Q: What does r2SCAN+U give for Fe₆O₇F₅ in #5?
A: The pressure derivative of the band gap is -8.6 meV/GPa, the calculated band gap volume deformation potential is 1.01 eV, the calculated volume deformation potential of the minimum direct band gap is 0.88 eV, the log-log slope of magnetic moment versus volume is 0.16 and the K is 117 GPa.

Q: What does r2SCAN give for Ca₂(O₂)F₂ in #12?
A: The pressure derivative of the band gap is 34.6 meV/GPa, the calculated band gap volume deformation potential is -3.26 eV, the calculated volume deformation potential of the minimum direct band gap is -2.79 eV and the K is 94.3 GPa.

Q: What does r2SCAN+U give for K2FeF4 in I4/mmm?
A: The pressure derivative of the band gap is 36.0 meV/GPa, the calculated band gap volume deformation potential is -1.75 eV, the calculated volume deformation potential of the minimum direct band gap is -1.72 eV, the log-log slope of magnetic moment versus volume is 0.03 and the K is 48.6 GPa.

Q: What does r2SCAN give for La₃B₂N₅ in #14?
A: The pressure derivative of the band gap is -5.5 meV/GPa, the calculated band gap volume deformation potential is 0.72 eV, the calculated volume deformation potential of the minimum direct band gap is 0.74 eV and the K is 130 GPa.

Task: estimate the r2SCAN result for SrYCuS₃ in #63.
Answer: pressure derivative of the band gap -12.9 meV/GPa, calculated band gap volume deformation potential 0.77 eV, calculated volume deformation potential of the minimum direct band gap -0.12 eV and K 59.2 GPa

Q: What does r2SCAN give for Zn4B6O13 in I-43m?
A: The pressure derivative of the band gap is 24.8 meV/GPa, the calculated band gap volume deformation potential is -5.00 eV, the calculated volume deformation potential of the minimum direct band gap is -4.81 eV and the K is 201 GPa.
Measurements on it find a bulk modulus of 196 GPa (from ultrasonic elastic constants).

Q: What does r2SCAN give for chalcopyrite-type zinc tin diphosphide?
A: The pressure derivative of the band gap is 69.7 meV/GPa, the calculated band gap volume deformation potential is -5.14 eV, the calculated volume deformation potential of the minimum direct band gap is -5.14 eV and the K is 73.7 GPa.
Experimentally, it has a pressure slope of the gap of 75 meV/GPa (chalcopyrite, 300 K, absorption) and a bulk modulus of 69.4 GPa (chalcopyrite, 298 K).

Task: estimate the r2SCAN+rVV10 result for SrIn₂P₂ in #166.
Answer: pressure derivative of the band gap 96.2 meV/GPa, calculated band gap volume deformation potential -5.67 eV, calculated volume deformation potential of the minimum direct band gap -5.67 eV and K 59.0 GPa

Task: estimate the r2SCAN+U result for CaCo₂(PO₄)₂ in #15.
Answer: pressure derivative of the band gap -17.0 meV/GPa, calculated band gap volume deformation potential 1.50 eV, calculated volume deformation potential of the minimum direct band gap 1.24 eV, log-log slope of magnetic moment versus volume 0.03 and K 88.1 GPa

Q: What does r2SCAN give for hexagonal Gd2O2S in P-3m1?
A: The pressure derivative of the band gap is 24.1 meV/GPa, the calculated band gap volume deformation potential is -2.91 eV, the calculated volume deformation potential of the minimum direct band gap is -3.15 eV, the log-log slope of magnetic moment versus volume is 0.02 and the K is 121 GPa.

Task: estimate the r2SCAN result for Al₅As₂PSe₃ in #25.
Answer: pressure derivative of the band gap -56.1 meV/GPa, calculated band gap volume deformation potential 3.04 eV, calculated volume deformation potential of the minimum direct band gap 2.22 eV and K 54.2 GPa

Task: estimate the r2SCAN result for rhombohedral C3S in #160.
Answer: pressure derivative of the band gap -1.5 meV/GPa, calculated band gap volume deformation potential 0.15 eV, calculated volume deformation potential of the minimum direct band gap 0.15 eV and K 106 GPa